{"formula": "calcium yttrium oxide (Ca2YO3)", "sg": "P-3m1, #164", "xc": "MACE-MPA-0 (machine-learned potential)", "volume [Å³ per atom]": 15}
{"formula": "Al2Se3 (dialuminum triselenide)", "sg": "I41md, #109", "experiment": "Al2Se3 (Cc): volume 24.63 Å³/atom (diffraction)", "xc": "MACE-MPA-0 (machine-learned potential)", "volume [Å³ per atom]": 28}
{"formula": "GeIn2S4", "sg": "I-4m2, #119", "xc": "PBEsol", "volume [Å³ per atom]": 21}
{"formula": "Cs2H2Te", "sg": "C2/c, #15", "case": "+1% equibiaxial strain in (010)", "xc": "PBEsol", "volume [Å³ per atom]": 34}
{"formula": "In4GaAsSb4", "sg": "Imm2, #44", "case": "+0.8% equibiaxial strain in (001)", "xc": "PET-OMat-S (machine-learned potential)", "volume [Å³ per atom]": 34}
{"formula": "calcium lead telluride (CaPb2Te3)", "sg": "P-3m1, #164", "xc": "HSE06", "volume [Å³ per atom]": 34}
{"formula": "Hg2Zn5S5Se2", "sg": "R3m, #160", "case": "+1.6% equibiaxial strain in (0001)", "xc": "HSE06", "volume [Å³ per atom]": 23}
{"formula": "Heusler TiCo2Al", "sg": "Fm-3m", "xc": "LAK", "remark": "doubtful", "volume [Å³ per atom]": 13}
{"formula": "Mo4Ru5Al intermetallic", "sg": "P4/mmm, #123", "xc": "PBEsol", "volume [Å³ per atom]": 14}
{"formula": "NiSi2", "sg": "Fm-3m", "experiment": "volume 13.17 Å³/atom (diffraction)", "xc": "r²SCAN", "volume [Å³ per atom]": 13}
{"formula": "C8H32B6CrO2", "sg": "P21/c, #14", "experiment": "volume 8.84 Å³/atom (193 K, diffraction)", "xc": "r2SCAN+rVV10", "remark": "not the ground state; doubtful: the run may have ended in a false, metastable or unconverged electronic or spin state", "volume [Å³ per atom]": 8}
{"formula": "Ba2Au6MgTl5 intermetallic", "sg": "Pm, #6", "xc": "PBEsol", "volume [Å³ per atom]": 25}
{"formula": "Sn4Si3", "sg": "R3m", "case": "+2% biaxial strain in the (0001) plane", "xc": "r²SCAN", "volume [Å³ per atom]": 29}
{"formula": "scandium titanium bismuth phosphide (ScTi3Bi2P2)", "sg": "P3m1, #156", "case": "ordered, space group P3m1, 26% unlike pairs", "xc": "r2SCAN+SOC", "volume [Å³ per atom]": 20}
{"formula": "GaInPAs", "sg": "I-4m2, #119", "xc": "r²SCAN", "volume [Å³ per atom]": 24}
{"formula": "lanthanum silver sulfide (LaAgS)", "sg": "P4/nmm, #129", "xc": "WC", "volume [Å³ per atom]": 25}